Calculations on Ru$_{2}$P [Fm$\bar{3}$m, No. 225] with PBE yield a C$_{44}$ of 25.83 GPa, a ν (Hill average) of 0.401, a polycrystalline longitudinal elastic wave velocity v$_{l}$ of 5.915 km s⁻¹, a polycrystalline shear wave velocity of 2.400 km s⁻¹ and a Debye temperature from elastic constants of 334.2 K.
With PBEsol, we obtain for ScGaAlN$_{3}$ [P3m1, No. 156] (fixed ScInAlN$_{3}$ cell) (remark: doubtful) a C$_{44}$ of -212.5 GPa.
Calculations on wurtzite BeO [P6$_{3}$mc, No. 186] (under an applied pressure of 6 GPa) with PET-OMAD-S (machine-learned potential) yield a C$_{44}$ of 126.2 GPa, a ν (Hill average) of 0.238, a polycrystalline longitudinal elastic wave velocity v$_{l}$ of 11.86 km s⁻¹, a polycrystalline shear wave velocity of 6.954 km s⁻¹ and a Debye temperature from elastic constants of 1218 K. In experiments on BeO (P63mc) at ambient pressure, the Poisson's ratio is 0.201 (isotropic average of measured elastic constants), the longitudinal speed of sound is 11910 m/s (porosity 0.006) and the Debye temperature is 1173 K. In experiments on BeO (bromellite, P63mc) at ambient pressure, the transverse speed of sound is 7.345 km/s (polycrystal, 298 K, ultrasonic interferometry). In experiments on BeO (wurtzite (bromellite), P63mc) at ambient pressure, the C44 is 152 GPa (measured values adjusted to 0 K).
Calculations on Zr$_{2}$NbCN$_{2}$ [I4mm, No. 107] with PET-OMAD-S (machine-learned potential) yield a C$_{44}$ of 116.6 GPa, a ν (Hill average) of 0.253, a polycrystalline longitudinal elastic wave velocity v$_{l}$ of 7.672 km s⁻¹, a polycrystalline shear wave velocity of 4.409 km s⁻¹ and a Debye temperature from elastic constants of 643.5 K.
With PBEsol, we obtain for full-Heusler LuNi$_{2}$Sn a C$_{44}$ of 53.97 GPa, a ν (Hill average) of 0.341, a polycrystalline longitudinal elastic wave velocity v$_{l}$ of 4.267 km s⁻¹, a polycrystalline shear wave velocity of 2.094 km s⁻¹ and a Debye temperature from elastic constants of 279.6 K.
Calculations on TaCoNiAl [P4mm, No. 99] with SevenNet-0 (machine-learned potential) yield a C$_{44}$ of 69.94 GPa, a ν (Hill average) of 0.369, a polycrystalline longitudinal elastic wave velocity v$_{l}$ of 4.902 km s⁻¹, a polycrystalline shear wave velocity of 2.232 km s⁻¹ and a Debye temperature from elastic constants of 318.9 K.
With rigid-ion Morse (force field), we obtain for α-cristobalite SiO$_{2}$ [P4$_{1}$2$_{1}$2, No. 92] a C$_{44}$ of 69.63 GPa, a ν (Hill average) of -0.144, a polycrystalline longitudinal elastic wave velocity v$_{l}$ of 5.259 km s⁻¹, a polycrystalline shear wave velocity of 3.946 km s⁻¹ and a Debye temperature from elastic constants of 532.9 K. As measured, it has a C44 of 67.2 GPa (single crystal, Brillouin scattering), a Poisson's ratio of -0.169 (alpha cristobalite) and a Debye temperature of 475 K (cristobalite, low-temperature limit). As measured, SiO2 (amorphous, fused quartz) has a longitudinal speed of sound of 5.96 km/s (isotropic glass) and a transverse speed of sound of 3764 m/s.
Calculations on ordered AlP$_{0.25}$As$_{0.75}$ [R3m, No. 160] with PET-OMat-S (machine-learned potential) yield a C$_{44}$ of 36.36 GPa, a ν (Hill average) of 0.258, a theoretical Vickers hardness (H$_{v}$, empirical model) of 6.180 GPa, a polycrystalline longitudinal elastic wave velocity v$_{l}$ of 6.161 km s⁻¹, a polycrystalline shear wave velocity of 3.519 km s⁻¹ and a Debye temperature from elastic constants of 410.3 K.
Calculations on NaNCO [R3m] (at 7.5 GPa) with PBEsol yield a C$_{44}$ of -30.41 GPa.
Calculations on Pb$_{2}$SnS$_{2}$Se [I4/mmm, No. 139] with PBEsol yield a C$_{44}$ of 17.01 GPa, a ν (Hill average) of 0.273, a polycrystalline longitudinal elastic wave velocity v$_{l}$ of 3.697 km s⁻¹, a polycrystalline shear wave velocity of 2.064 km s⁻¹ and a Debye temperature from elastic constants of 231.5 K.
Calculations on K$_{2}$MgI$_{4}$ [I4/mmm, No. 139] with PET-MAD-S 1.6 (machine-learned potential) yield a C$_{44}$ of 4.70 GPa, a ν (Hill average) of 0.295, a polycrystalline longitudinal elastic wave velocity v$_{l}$ of 2.602 km s⁻¹, a polycrystalline shear wave velocity of 1.402 km s⁻¹ and a Debye temperature from elastic constants of 134.0 K.
Calculations on scheelite-type CaMoO$_{4}$ [I4$_{1}$/a, No. 88] with PBEsol yield a C$_{44}$ of 33.00 GPa, a ν (Hill average) of 0.306, a polycrystalline longitudinal elastic wave velocity v$_{l}$ of 5.498 km s⁻¹, a polycrystalline shear wave velocity of 2.905 km s⁻¹ and a Debye temperature from elastic constants of 413.4 K. Measurements on it find a C44 of 36.9 GPa (tetragonal 4/m, single crystal), a Poisson's ratio of 0.286 (tetragonal, single crystal, 298 K, Hill average of single-crystal constants, adiabatic, ultrasonic pulse), a longitudinal speed of sound of 5.634 km/s (293 K, Hill average from single-crystal elastic constants), a transverse speed of sound of 3.066 km/s (tetragonal, single crystal, 298 K, Hill average of single-crystal constants, adiabatic, ultrasonic pulse) and a Debye temperature of 432.8 K (298 K, from elastic constants, Hill average from single-crystal elastic constants, ultrasonic pulse).
Calculations on Pt$_{2}$CuAl [I$\bar{4}$m2, No. 119] with SevenNet-l3i5 (machine-learned potential) yield a C$_{44}$ of 15.65 GPa, a ν (Hill average) of 0.425, a polycrystalline longitudinal elastic wave velocity v$_{l}$ of 4.042 km s⁻¹, a polycrystalline shear wave velocity of 1.456 km s⁻¹ and a Debye temperature from elastic constants of 202.3 K.
Calculations on SrZn$_{2}$As$_{2}$ [P$\bar{3}$m1, No. 164] (fixed SrZn$_{2}$Sb$_{2}$ cell) with PET-OMAD-S (machine-learned potential) yield a C$_{44}$ of 17.76 GPa, a ν (Hill average) of 0.134, a polycrystalline longitudinal elastic wave velocity v$_{l}$ of 3.274 km s⁻¹, a polycrystalline shear wave velocity of 2.129 km s⁻¹ and a Debye temperature from elastic constants of 233.6 K.
Calculations on YCo$_{2}$Si$_{2}$ [I4/mmm, No. 139] with PET-OMAD-S (machine-learned potential) yield a C$_{44}$ of 112.9 GPa, a ν (Hill average) of 0.227, a polycrystalline longitudinal elastic wave velocity v$_{l}$ of 6.758 km s⁻¹, a polycrystalline shear wave velocity of 4.018 km s⁻¹ and a Debye temperature from elastic constants of 547.1 K.
With PBEsol, we obtain for wurtzite InN [P63mc] a C$_{44}$ of 48.15 GPa, a ν (Hill average) of 0.324, a theoretical Vickers hardness (H$_{v}$, empirical model) of 8.178 GPa, a polycrystalline longitudinal elastic wave velocity v$_{l}$ of 5.476 km s⁻¹, a polycrystalline shear wave velocity of 2.792 km s⁻¹ and a Debye temperature from elastic constants of 374.4 K. When it is measured, the Vickers hardness is 11.2 GPa and the Debye temperature is 660 K (wurtzite, calorimetric, calorimetry). When InN (P63mc) is measured, the C44 is 55 GPa (film, grazing-incidence inelastic x-ray scattering).
Calculations on NiPtCu$_{2}$ [I4/mmm, No. 139] with MACE-MPA-0 (machine-learned potential) yield a C$_{44}$ of 89.85 GPa, a ν (Hill average) of 0.343, a polycrystalline longitudinal elastic wave velocity v$_{l}$ of 4.448 km s⁻¹, a polycrystalline shear wave velocity of 2.173 km s⁻¹ and a Debye temperature from elastic constants of 311.2 K.
Calculations on Ca$_{2}$N [R$\bar{3}$m, No. 166] with PET-OMAD-S (machine-learned potential) yield a C$_{44}$ of 1.85 GPa and a ν (Hill average) of 0.229.
With PET-OMAD-S (machine-learned potential), we obtain for AlCu [R$\bar{3}$m, No. 166] a C$_{44}$ of 45.45 GPa, a ν (Hill average) of 0.300, a polycrystalline longitudinal elastic wave velocity v$_{l}$ of 5.843 km s⁻¹, a polycrystalline shear wave velocity of 3.124 km s⁻¹ and a Debye temperature from elastic constants of 439.0 K.
With PBEsol, we obtain for fcc Cu a C$_{44}$ of 91.87 GPa, a ν (Hill average) of 0.341, a polycrystalline longitudinal elastic wave velocity v$_{l}$ of 5.115 km s⁻¹, a polycrystalline shear wave velocity of 2.512 km s⁻¹ and a Debye temperature from elastic constants of 373.7 K. Experimentally, it has a C44 of 75.3 GPa (fcc, single crystal, 298 K), a Poisson's ratio of 0.35 (fcc, 293 K), a longitudinal speed of sound of 4760 m/s, or 4.76 km/s (298 K, annealed), a transverse speed of sound of 2260 m/s, or 2.26 km/s (mean value) and a Debye temperature of 343 K (compiled low-temperature limit).
Calculations on β-CoGa with PBEsol yield a C$_{44}$ of 123.3 GPa, a ν (Hill average) of 0.334, a polycrystalline longitudinal elastic wave velocity v$_{l}$ of 5.695 km s⁻¹, a polycrystalline shear wave velocity of 2.841 km s⁻¹ and a Debye temperature from elastic constants of 421.0 K.
With PBEsol, we obtain for CsCl-type CsBr [Pm$\bar{3}$m, No. 221] (under an applied pressure of 8 GPa) a C$_{44}$ of 34.79 GPa, a ν (Hill average) of 0.304, a polycrystalline longitudinal elastic wave velocity v$_{l}$ of 3.743 km s⁻¹, a polycrystalline shear wave velocity of 1.986 km s⁻¹ and a Debye temperature from elastic constants of 213.6 K. Experiment gives CsBr (CsCl type, Pm-3m) at ambient pressure a C44 of 7.6 GPa (single crystal, 286 K), a longitudinal speed of sound of 2.478 km/s (single crystal, 298 K, Hill average of single-crystal constants, ultrasonic pulse) and a transverse speed of sound of 1.413 km/s (single crystal, 286 K, Hill average of single-crystal constants, ultrasonic pulse). Experiment gives CsBr (Pm-3m) at ambient pressure a Debye temperature of 125 K. Experiment gives CsBr (cubic, Pm-3m) at ambient pressure a Poisson's ratio of 0.26 (polycrystal, 293 K).
With PBEsol, we obtain for cassiterite (SnO$_{2}$) a C$_{44}$ of 88.22 GPa, a frequency of the highest optical mode at Γ in the computed cell of 733.4 cm⁻¹ and a ν (Hill average) of 0.301. Measurements on it find a C44 of 103 GPa (single crystal, ultrasonic pulse superposition) and a Poisson's ratio of 0.294 (rutile, 298 K, Hill average from single-crystal constants, ultrasonic pulse).
Calculations on BaAgAs [P6$_{3}$/mmc, No. 194] with PBEsol yield a C$_{44}$ of 29.47 GPa, a ν (Hill average) of 0.244, a polycrystalline longitudinal elastic wave velocity v$_{l}$ of 3.775 km s⁻¹, a polycrystalline shear wave velocity of 2.197 km s⁻¹ and a Debye temperature from elastic constants of 242.8 K.